r2SCAN+rVV10 gives the (0001) surface of GeI3 (R-3) a valence band maximum below the vacuum level of 6.68 eV.
diffusion Monte Carlo on cohesion (with LDA's fixed nodes) gives O₇ScSi₂Y (P2/c, no. 13) a cohesive energy E_coh from diffusion quantum Monte Carlo of 6.933 eV atom⁻¹.
r2SCAN+rVV10 predicts that the (110) surface plane of K₃TaTe₄ (potassium tantalum telluride) (I4̄3m, no. 217) has a γ_surf of 0.28 J/m^2.
HSE06, with r2SCAN's spin-orbit correction predicts that GeTe2 (I-42d) has a calculated cell absorber Eg of 0.62 eV. When GeTe2 (phase not stated) is measured, the optical gap is 0.7 eV (film, crystallised by annealing at 200 C, 100 nm thick, Tauc plot).
PBEsol gives orthorhombic Ni₃Sb a rigidity modulus of 60 GPa and a Young's modulus E of 164 GPa.
r2SCAN predicts that defect chalcopyrite In₂Se₄Zn has an incompressibility of 35 GPa.
r2SCAN predicts that BCdLiO₃ (P1̄, no. 2) has a magnetization M of 0.00 μB per atom.
r2SCAN predicts that LiO₃Sb (R3̄, no. 148) has a crystallographic density Dx of 5.18 g cm⁻³ and a cohesive energy per atom of 4.35 eV atom⁻¹.
a fit to the RPA's screening (on r2SCAN's bands) gives HgCd2Se2S (Cmc21) an inverse screening length of 1.18 Å⁻¹.
r2SCAN+DMFT at 600 K with a fixed double counting, paramagnetic predicts that Fe₃CoB₄ (iron cobalt boride) (Pm, no. 6) has a DMFT gap in the paramagnetic phase of 0.0 eV, an instantaneous local moment from dynamical mean-field theory of 1.86 Bohr magnetons and a long-time local moment from DMFT of 0.79 Bohr magnetons.
r2SCAN+DMFT at 600 K, paramagnetic predicts that Ni₃AlO₆ (nickel aluminum oxide) (P3̄m1, no. 164) has a maximum DMFT instantaneous local moment √⟨m_z²⟩ of 1.89 Bohr magnetons, a largest long-time local moment (z component, paramagnetic DMFT) of 1.85 Bohr magnetons and a calculated energy gap of the paramagnetic state from dynamical mean-field theory of 0.0 eV.
r2SCAN+rVV10 predicts that Li2MgBr4 (Cmmm) has a crystallographic density Dx of 3.69 g cm⁻³, a ΔE vs. competing phases of -1 meV atom⁻¹ and a cohesive energy per atom of 3.30 eV atom⁻¹.
r2SCAN gives Ca₃Ni₂H₉ (calcium nickel hydride) (P3̄m1, no. 164) a magnetization M of 0.00 μB per atom.
r2SCAN predicts that Ti₅Rh intermetallic (Cmcm, no. 63) has a mean atomic volume of 16.8 Å³ per atom.
HSE06 predicts that V₃MoO₆ (vanadium molybdenum oxide) (R3, no. 146) has a B (HSE06) of 225 GPa, a HSE06 shear modulus G of 74 GPa and a HSE06 Young's modulus of 201 GPa.
r2SCAN gives Ho₃AlC₃ (holmium aluminum carbide) (Pmma, no. 51) a rigidity modulus of 57.2 GPa and a Young's modulus E of 142 GPa.
r2SCAN predicts that Sc₃Ir₄Zn intermetallic (P4/mmm, no. 123) has a mean atomic volume of 15.8 Å³ per atom.
r2SCAN gives the (112) surface of KClO2 (Cmcm) a γ_surf of 0.04 J/m^2.
r2SCAN gives Eu₃P₆Si₄ (P2₁/m, no. 11) (remark: the magnetic order is undecided) a magnetization M of 1.61 μB per atom.
r2SCAN+rVV10 gives AsHgInSe (R3m, no. 160) a mean atomic volume of 28.5 Å³ per atom.
r2SCAN predicts that the (110) surface plane of Ti₄N (titanium nitride) (Cmmm, no. 65) has an electron work function of 3.88 eV.
r2SCAN+rVV10 gives Zn₅In₂Te₈ (zinc indium telluride) (P2, no. 3) a magnetization M of 0.00 μB per atom.
r2SCAN gives RbCu₂S₃ (rubidium copper sulfide) (C2/m, no. 12) a relative mass loss Δm/m0 for the first S removal step of 3.1 %.
the RPA on formation and cohesion (on r2SCAN's orbitals) gives TiNb₂C₃ (titanium niobium carbide) (C2/m, no. 12) an E_coh (RPA) of 7.42 eV atom⁻¹.
r2SCAN predicts that Ca₁₀F₂O₂₄S₃Si₃ (P6̄, no. 174) has a ΔHf of -2.98 eV atom⁻¹.
r2SCAN predicts that the (311) surface plane of MnCu₄Sn intermetallic (F4̄3m, no. 216) has a γ_surf of 1.48 J/m^2.
r2SCAN predicts that Heusler Co2FeGe (Fm-3m) has a rigidity modulus of 102 GPa and a Young's modulus E of 265 GPa.
the RPA on the spins' coupling (on r2SCAN+U's orbitals) predicts that CoCrO₄ (cobalt chromium oxide) (Cmcm, no. 63) has a RPA energy difference ΔE = E(AFM) − E(FM) of -5 meV per magnetic atom.
r2SCAN gives TaVMo intermetallic (Imma, no. 74) a rigidity modulus of 88 GPa and a Young's modulus E of 234 GPa.
r2SCAN gives the (01-12) surface of Fe4AlGe (P3m1) a γ_surf of 1.59 J/m^2.
r2SCAN+U gives MgV₃O₇ (magnesium vanadium oxide) (Pnma, no. 62) (remark: the magnetic order is undecided) a magnetization M of 0.00 μB per atom.
HSE06 gives SrTiN2 (P4/nmm) a calculated Eg^dir of 1.96 eV and a calculated band gap with SOC of 1.94 eV. When SrTiN2 (P4/nmm) is measured, the band gap is 1.63 eV (polycrystal, optical absorption edge).